Calculated properties

PBE run on CoCuAl in F4̄3m, cubic finished: lattice constant a = 5.547 Å, density = 5.817 g/cm3, average distance from each atom to its closest neighbor = 2.402 Å, distance from copper to the closest atom in its first coordination shell = 2.402 Å, maximum first-shell Cu–neighbour separation r_max = 2.402 Å
r2SCAN run on Hf₂ZrCN in R3m, rhombohedral finished: V/N = 15 Å^3/atom
PBE run on PdNiPb in P4/nmm, tetragonal, on the lattice of PdNiGe finished: density of states N(E) averaged over approximately EF ± 0.2 eV = 0.224 states/eV per atom
GFN1-xTB (tight binding) run on SiSn in R3m finished: V/N = 27 Å^3/atom
MACE-MPA-0 (machine-learned potential) run on CrZrCN in Cm, monoclinic finished: bulk modulus K = 206 GPa
PBEsol run on BaSrNbTiO₆ in P4mm, tetragonal, +2.4% biaxial strain in the (001) plane finished: density of states N(E) averaged over approximately EF ± 0.2 eV = 0.213 states/eV per atom, E_strain = 16.31 meV atom⁻¹, avg. in-plane stress (+ = tension) = 8.391 GPa
optB88-vdW run on Au₄N₃Cl₃ in C2, monoclinic (remark: doubtful: the gap is so narrow that the bands may be crossed or inverted) finished: calculated band gap Eg = 0.0 eV
r2SCAN+rVV10 run on Sb₂S₃ (diantimony trisulfide) in R3̄m, rhombohedral finished: V/N = 24 Å^3/atom; vs experiment: Sb2S3 (Pnma): volume 24.36 Å³/atom (diffraction)
PBE0 run on RbZn₄As₃ in P4/mmm, tetragonal, +0.75% biaxial strain in the (001) plane finished: calculated minimum direct band gap = 1.131 eV; vs experiment: unstrained RbZn4As3 (P4/mmm): band gap 0.58 eV (polycrystal, Arrhenius fit of intrinsic resistivity above 595 K)
PET-MAD-S 1.6 (machine-learned potential) run on Ge₂SSe in R3̄m, rhombohedral finished: Hill-averaged shear modulus GH = 35.81 GPa, Young's modulus (Voigt–Reuss–Hill average) = 88.96 GPa, second-order elastic constant C11 = 102.9 GPa, second-order elastic constant C12 = 26.95 GPa, second-order elastic constant C13 = 42.63 GPa, second-order elastic constant C33 = 86.69 GPa
LDA run on Ga3Al3PAs5 in P3m1 finished: lowest zone-centre optic mode frequency (negative when imaginary) = 41.07 cm^-1
PBE run on CaNi₉Ag₂ in P6₃/mmc, hexagonal finished: enthalpy of formation = 0.0 eV/atom